Compound; Symmetry; System; Theory; Remark; Result; measured
Cd3Mg3TeS3Se2; Cm; -; revM06; -; theoretical minimum vertical band gap 3.501 eV; -
CsCN₅O₂; Cc; -; HSE03; -; theoretical minimum vertical band gap 4.194 eV; -
CsGeS₃; P1̄; -; HSE06; -; theoretical minimum vertical band gap 2.670 eV; -
GeSe3; P21/m; -; HSE06; doubtful; theoretical minimum vertical band gap 0.433 eV; -
B-Ta₂O₅; C2/c; [100] axis strained uniaxially by +0.75%; HSE06; -; "theoretical minimum vertical band gap 4.803 eV; E_strain 0.520 meV/atom; uniaxial stress (tension positive) 2.043 GPa"; unstrained Ta2O5 (Amm2): band gap = 4.0 eV (powder, diffuse reflectance)
In₅As₃S₃; Pmm2; +3.6% biaxial strain in (010), no Poisson relaxation; PBEsol; -; theoretical minimum vertical band gap 0.199 eV; -
ScTaS₄; P2/m; -; HISS+SOC; -; theoretical minimum vertical band gap 1.157 eV; -
Ne; P63/mmc; -; HSE06+D3; -; theoretical minimum vertical band gap 14.68 eV; Ne (solid, Fm-3m): band gap = 21.69 eV (0 K)
CTe2; Pa-3; -; GW (G0W0@PBEsol); -; theoretical minimum vertical band gap 2.355 eV; -
KNbS₃; Amm2; -; HSE06; -; theoretical minimum vertical band gap 1.675 eV; -
PbCaSn2O6; P4/mmm; -; r2SCAN; -; theoretical minimum vertical band gap 2.448 eV; -
Sr₂ZrTiN₄; P4mm; -; HSE06; -; "theoretical minimum vertical band gap 2.039 eV; directionally averaged hole effective mass (harmonic mean) 0.576 mₑ"; -
ZnS; P3m1; -; HSE06; -; theoretical minimum vertical band gap 3.407 eV; ZnS (zinc blende, F-43m): band gap = 3.7 eV
cinnabar (HgS); P3₂21; -; LDA; -; theoretical minimum vertical band gap 1.306 eV; band gap = 2.1 eV (red HgS)
GeS2; I-42d; -1.5% uniaxial strain along [001]; RS-DDH; -; theoretical minimum vertical band gap 4.205 eV; -
C₁₂H₃₀I₄N₂; C2/m; -; HSE06; -; theoretical minimum vertical band gap 2.752 eV; -
C₈H₆I₄; P1̄; external pressure of 6 GPa; rVV10; -; theoretical minimum vertical band gap 2.007 eV; -
zinc-blende CdS; F4̄3m; [110] axis strained uniaxially by +3%; PBEsol; -; theoretical minimum vertical band gap 0.919 eV; unstrained CdS (zincblende, F-43m): band gap = 2.53 eV (300 K, direct)
HfSn₂Se₆; R3̄; +2% isotropic strain within the (0001) plane; HSE06+D3; -; "theoretical minimum vertical band gap 1.135 eV; E_strain 7.587 meV/atom; average in-plane normal stress (+ tensile, − compressive) 2.254 GPa"; -
Ca₃N₂; P3̄m1; -; B3PW91; -; theoretical minimum vertical band gap 3.382 eV; Ca3N2 (α, anti-bixbyite, Ia-3): band gap = 1.55 eV
InGeTe₃; P3̄1m; +1% isotropic strain within the (0001) plane; GLLB-SC; -; theoretical minimum vertical band gap 1.097 eV; -
KLaZr2O6; C2/m; -; HSE06; -; theoretical minimum vertical band gap 5.270 eV; -
C₈H₄N₂; P2₁/c; -; r2SCAN+D3(BJ); -; theoretical minimum vertical band gap 3.453 eV; -
CBr₂Se₄; Pna2₁; -; r2SCAN0; -; theoretical minimum vertical band gap 3.029 eV; -
CO₂; Pbcn; -2.25% isotropic strain within the (100) plane; r2SCAN+D3(BJ); -; theoretical minimum vertical band gap 7.368 eV; -
chalcopyrite-type ZnSiP₂; -; -0.8% isotropic strain within the (001) plane; r2SCAN50; -; theoretical minimum vertical band gap 4.205 eV; unstrained ZnSiP2 (I-42d): smallest direct gap = 3.03 eV (80 K, thermoreflection)
ordered SnSe₀.₅Te₀.₅; -; isolated sheet, biaxial strain ε_∥ = -1.2%; LDA; -; theoretical minimum vertical band gap 0.471 eV; -
PbZn₅Se₄Te₂; P3m1; -; B3LYP; -; theoretical minimum vertical band gap 1.448 eV; -
BaPbTeO6; P312; -; DD-PBE0; -; theoretical minimum vertical band gap 4.173 eV; -
ordered WTe₀.₇₅Se₁.₂₅; Cm; -; PBE0@PBE; -; theoretical minimum vertical band gap 2.118 eV; -
BiSeI; P2₁/m; +1% isotropic strain within the (100) plane; r2SCAN+D3(BJ); -; theoretical minimum vertical band gap 1.787 eV; BiSeI (Pnma): smallest direct gap = 1.39 eV (film, room-temperature photoluminescence peak)
RbAgHgS₂; I4̄m2; -; HSE06; -; theoretical minimum vertical band gap 1.267 eV; -